DFT (r2SCAN) run on cubic MnAl3Ge (space group F-43m) finished: atomic volume = 15.6 Å³/atom
r2SCAN+rVV10 run on monoclinic VBSeS3 (space group C2/m) finished: atomic volume = 18.8 Å³/atom
DFT (r2SCAN) run on orthorhombic iron diboride (space group Pmmn) finished: atomic volume = 7.6 Å³/atom; vs experiment: FeB2 (P6/mmm): volume = 8.12 Å³/atom (diffraction)
r2SCAN+rVV10 run on orthorhombic NdTiTe3 (space group Pnma) finished: atomic volume = 28.9 Å³/atom
r2SCAN+rVV10 run on orthorhombic W3RhP2 (space group Pmmn) finished: atomic volume = 14.6 Å³/atom
DFT (r2SCAN) run on monoclinic Sr3Au2O4 (space group P21/c) finished: atomic volume = 18.6 Å³/atom
DFT (r2SCAN) run on tetragonal W2RhZn (space group P4/mmm) finished: atomic volume = 14.8 Å³/atom
r2SCAN+rVV10 run on monoclinic SbSe3 (space group C2) finished: atomic volume = 25.9 Å³/atom
DFT-PBEsol run on Hf5Nb3 (space group Immm) finished: atomic volume = 20.0 Å³/atom
r2SCAN+rVV10 run on monoclinic CuAu2GeP2 (space group P21/c) finished: atomic volume = 18.0 Å³/atom
r2SCAN+U+rVV10 run on cubic NiMo2O7 (space group Pa-3) finished: atomic volume = 16.6 Å³/atom
r2SCAN+U+rVV10 run on triclinic BiNi2TiO6 (space group P1) finished: atomic volume = 11.6 Å³/atom
hybrid DFT (HSE06) run on GdFeO3-type lanthanum titanium trioxide finished: atomic volume = 12.5 Å³/atom; vs experiment: volume = 12.52 Å³/atom (diffraction)
DFT (r2SCAN) run on WC-type osmium monoboride finished: atomic volume = 10.3 Å³/atom
r2SCAN+rVV10 run on triclinic Zn3NiTe5 (space group P1) finished: atomic volume = 26.7 Å³/atom
DFT (r2SCAN) run on rhombohedral Hf2CdB3 (space group R-3m) finished: atomic volume = 12.8 Å³/atom